Computed values

MoTiCr2N4 (P2/m, #10)
functional: MACE-MPA-0 (machine-learned potential)
remark: without LO-TO splitting
highest zone-center phonon frequency: 461 cm-1

Mg2HfSiO6 (R3, #146)
functional: SevenNet-0 (machine-learned potential)
remark: without LO-TO splitting
highest zone-center phonon frequency: 692 cm-1

NaScO2 (I4_1/amd, #141)
functional: DFT-PBEsol
remark: without LO-TO splitting
highest zone-center phonon frequency: 481 cm-1

ordered Si1.5Ge1.5P4 (Pm, #6)
functional: MACE-MPA-0 (machine-learned potential)
remark: without LO-TO splitting
highest zone-center phonon frequency: 483 cm-1

NbCl2Br2 (Cm, #8)
functional: PBE+D3(BJ)
remark: without LO-TO splitting
highest zone-center phonon frequency: 367 cm-1

ZnP4 (P2_1/c, #14)
functional: DFT (LDA)
remark: without LO-TO splitting
highest zone-center phonon frequency: 478 cm-1

InTe, nanosheet
functional: DFT-PBE
remark: without LO-TO splitting
highest zone-center phonon frequency: 192 cm-1

RbLuSe2 (R-3m)
functional: revPBE+D3
remark: without LO-TO splitting
highest zone-center phonon frequency: 174 cm-1

TaNbS5 (I4mm)
functional: SevenNet-l3i5 (machine-learned potential)
remark: doubtful: it relaxed to a cell whose proportions differ from the given one's by over 8%; without LO-TO splitting
highest zone-center phonon frequency: 476 cm-1

ordered AlAs0.25Sb0.75 (R3m, #160)
functional: DFT-PBE
remark: without LO-TO splitting
highest zone-center phonon frequency: 347 cm-1

InAlP2 (P-4m2)
functional: GFN1-xTB (tight binding)
remark: without LO-TO splitting
highest zone-center phonon frequency: 368 cm-1

ordered Cd0.5Zn0.5Se (P3m1, #156), at 2 GPa
functional: PW91
remark: without LO-TO splitting
highest zone-center phonon frequency: 216 cm-1

VN (P6_3/mmc, #194), (0001) plane strained biaxially by -2%
functional: GFN1-xTB (tight binding)
remark: without LO-TO splitting
highest zone-center phonon frequency: 393 cm-1

YCd (Pm-3m, #221)
functional: optB88-vdW
remark: without LO-TO splitting
highest zone-center phonon frequency: 118 cm-1

Cd2MgN2 (I4/mmm, #139)
functional: MACE-MPA-0 (machine-learned potential)
remark: without LO-TO splitting
highest zone-center phonon frequency: 624 cm-1

defect chalcopyrite CdGa2Se4
functional: DFT-PBEsol
remark: without LO-TO splitting
highest zone-center phonon frequency: 253 cm-1
measured: highest zone-centre phonon 257 cm⁻¹ (single crystal, room-temperature Raman)

ordered Cd0.5Zn0.5S0.5Se0.5 (P3m1, #156)
functional: DFT-PBEsol
remark: without LO-TO splitting
highest zone-center phonon frequency: 319 cm-1

LuF3 (P-3m1)
functional: DFT-PBE
remark: without LO-TO splitting
highest zone-center phonon frequency: 440 cm-1
measured: LuF3 (Pnma): highest zone-centre phonon 528 cm⁻¹ (295 K, polarized Raman)

cubic CsPbBr3, +1.8% shear deformation between [001] and [110]
functional: CHGNet 0.3.0 (machine-learned potential)
remark: without LO-TO splitting
highest zone-center phonon frequency: 96 cm-1

ZnPb (Pmma, #51)
functional: DFT-PBE
remark: without LO-TO splitting
highest zone-center phonon frequency: 141 cm-1

InN, +1.5% shear deformation between [11-20] and [0001]
functional: PET-OMAD-S (machine-learned potential)
remark: without LO-TO splitting
highest zone-center phonon frequency: 554 cm-1
measured: InN (F-43m): highest zone-centre phonon 457 cm⁻¹ (film, Raman scattering)

Ru2CoIrSi8 (R-3m)
functional: SevenNet-0 (machine-learned potential)
remark: without LO-TO splitting
highest zone-center phonon frequency: 336 cm-1

ZrO2 (Pca21), +1% biaxial strain in the (001) plane
functional: PET-OMAD-S (machine-learned potential)
remark: without LO-TO splitting
highest zone-center phonon frequency: 685 cm-1
measured: unstrained ZrO2 (monoclinic, P21/c): highest zone-centre phonon 753 cm⁻¹ (powder, Raman spectroscopy)

YHF (F-43m, #216), cell parameters taken from ScHF
functional: SevenNet-0 (machine-learned potential)
remark: without LO-TO splitting
highest zone-center phonon frequency: 412 cm-1